## CrPt in #51, under biaxial strain of -3% in the (001) plane
DFT-PBEsol results
density of states within about 0.4 eV of the Fermi energy: 0.782 states/eV per atom
largest atomic spin magnetic moment: 1.104 μ_B
strain energy per atom: 41.55 meV atom⁻¹
mean in-plane stress σ<sub>∥</sub> (positive = tensile): -17.73 GPa
experimental value: unstrained CrPt (P4/mmm): ordered moment 2.2 μB (for Cr, neutron diffraction)

## Fe in #225, +1.5% strain applied along the [111] axis
PET-OMat-S (machine-learned potential) results
strain energy per atom: 1.305 meV atom⁻¹
applied uniaxial stress (σ > 0 for tension): 2.865 GPa

## Tl<sub>4</sub>CsH<sub>5</sub> in #166
DFT (r2SCAN) results
cell volume per atom: 19.9 Å³ per atom

## MgCdSe2 in P-6m2
DFT-PBEsol results
bulk modulus K: 54 GPa

## MoCr3Al2C2 in P3m1
DFT-PBEsol results
density of states within about 0.2 eV of the Fermi energy: 0.755 states/eV per atom
arithmetic mean of the Voigt and Reuss shear moduli: 139.7 GPa
VRH Young's modulus: 341.0 GPa
C<sub>11</sub>: 384.6 GPa
C<sub>12</sub>: 95.12 GPa
C<sub>13</sub>: 123.8 GPa

## In<sub>8</sub>Sb<sub>2</sub>AsP<sub>3</sub> in #6
PET-MAD-S 1.6 (machine-learned potential) results
bulk modulus K: 54 GPa

## CdCN<sub>2</sub> in #166, under biaxial strain of -1.6% in the (0001) plane
DFT-PBEsol results
cell volume per atom: 12.8 Å³ per atom
experimental value: unstrained CdCN2 (R-3m): volume 13.10 Å³/atom (diffraction)

## Cu<sub>4</sub>AgSn in #5
MACE-MPA-0 (machine-learned potential) results
arithmetic mean of the Voigt and Reuss shear moduli: 27.77 GPa
VRH Young's modulus: 76.81 GPa
Voigt-Reuss-Hill Poisson ratio ν<sub>VRH</sub>: 0.383
longitudinal sound velocity v<sub>l</sub> (polycrystalline): 4.010 km s⁻¹
shear sound speed (polycrystalline): 1.747 km s⁻¹
Θ<sub>D</sub> (elastic): 240.2 K

## Si<sub>3</sub>N in #65
optPBE-vdW results
cell volume per atom: 33.4 Å³ per atom

## HgAsSb in #129
DFT-PBEsol results
density of states within about 0.2 eV of the Fermi energy: 0.384 states/eV per atom

## BaIrRhO<sub>6</sub> in #149
r²SCAN-L results
density of states within about 0.4 eV of the Fermi energy: 0.613 states/eV per atom

## CuGaO2 in C2, C2 order
DFT-PBEsol results
remark: doubtful: the average over energy may be far from the value at the Fermi level itself, and can even change the other way
density of states within about 0.4 eV of the Fermi energy: 0.347 states/eV per atom

## Ir<sub>2</sub>CoNiAl<sub>4</sub> in #99
DFT (r2SCAN) results
bulk modulus K: 208 GPa

## PbMoSe3Te in Pm
rev-vdW-DF2 results
formation energy: -0.17 eV atom⁻¹

## Sr<sub>2</sub>VGeO<sub>6</sub> in #225, [001]–[110] shear strain: +0.75%
PET-OMat-S (machine-learned potential) results
strain energy per atom: -2.882 meV atom⁻¹
shear stress component: 0.649 GPa

## ZrGeO<sub>4</sub> in #88
vdW-DF results
remark: doubtful
hole effective mass m<sub>h</sub>* harmonically averaged over directions: 1.555 m₀

## CsGeBiI<sub>6</sub> in #162
TASK results
electron effective mass m*: 1.42 m₀

## MnRe<sub>2</sub>O<sub>8</sub> in #164, under biaxial strain of +0.5% in the (0001) plane
OFR2 results
remark: not the ground state
largest atomic spin magnetic moment: 4.401 μ_B

## SrPbHf<sub>2</sub>O<sub>6</sub> in #44
MACE-MPA-0 (machine-learned potential) results
bulk modulus K: 161 GPa

## FeNiMn<sub>2</sub>O<sub>6</sub> in #146
DFT (r2SCAN) results
remark: not the ground state
magnetization M: 1.20 μB/atom

## Sr2Ag2NiO2Se2 in I4/mmm
DFT-PBEsol results
formation energy: -1.30 eV atom⁻¹

## Ag<sub>3</sub>PrBi<sub>2</sub> in #164
DFT-PBEsol results
magnetization M: 0.35 μB/atom

## MgY2S3 in P-3m1
DFT (LDA) results
density of states within about 0.2 eV of the Fermi energy: 0.272 states/eV per atom

## Y<sub>8</sub>S<sub>3</sub> in #166
SevenNet-0 (machine-learned potential) results
remark: without LO-TO splitting
top zone-centre optical mode: 285 1/cm